Formula & Space group & System & Functional & Remark & Result & measured \\
\hline
SnPtS$_{2}$Se$_{2}$ & P$\bar{3}$m1, No. 164 & - & rev-vdW-DF2 & - & formation energy -0.37 eV per atom & - \\
trigonal Se & P3221 & - & LDA & - & volume 23.1 Å³ per atom & volume 27.26 Å³/atom (diffraction) \\
WGeO$_{4}$ & R$\bar{3}$m, No. 166 & - & PET-OMat-S (machine-learned potential) & without LO-TO splitting & highest zone-center phonon 935 cm⁻¹ & - \\
ScAlN$_{2}$ & P4/mmm, No. 123 & - & PBEsol & - & elastic constant C33 405.0 GPa; elastic constant C44 201.4 GPa & - \\
Hf$_{3}$MoC$_{4}$ & Pm$\bar{3}$m, No. 221 & - & MACE-MPA-0 (machine-learned potential) & - & formation energy -0.70 eV per atom & - \\
GeS$_{2}$ & P4$_{2}$/nmc, No. 137 & - & r2SCAN+D3(BJ) & - & lowest optical phonon at the zone centre (negative if imaginary) 45.83 cm⁻¹ & - \\
HfTiN2 & P-6m2 & on the lattice of HfZrN2 & r²SCAN & - & density of states within about 0.2 eV of the Fermi level 0.317 states/eV per atom & - \\
Sn$_{3}$SSe$_{4}$Te & P3m1, No. 156 & - & PBE+D3(BJ) & - & formation energy -0.33 eV per atom & - \\
Na$_{4}$LiBr$_{5}$ & I4/mmm, No. 139 & -0.5% strain applied along the [001] axis & PBE & - & lattice constant a 4.223 Å; lattice constant c 29.42 Å; density 3.155 g/cm³; mean distance to the nearest neighbour 2.891 Å; shortest distance from Li to its first shell of neighbours 2.785 Å; longest distance from Li to its first shell of neighbours 2.986 Å & - \\
B$_{5}$AlSb$_{6}$ & P3m1, No. 156 & - & PBEsol & - & density of states within about 0.4 eV of the Fermi level 0.113 states/eV per atom & - \\
Ge$_{4}$SSe$_{3}$ & Pm, No. 6 & under uniaxial strain of +1% in the [010] direction, other dimensions fixed & HSE06@PBE & doubtful: the step to a band edge, which was taken from another method's bands, may not hold here & calculated band gap 1.41 eV & GeS0.25Se0.75 (alloy, Pnma): band gap 1.27 eV (nanostructure, diffuse reflectance) \\
CdMgSSe & P3m1, No. 156 & - & PET-OMat-S (machine-learned potential) & - & volume 26.4 Å³ per atom & - \\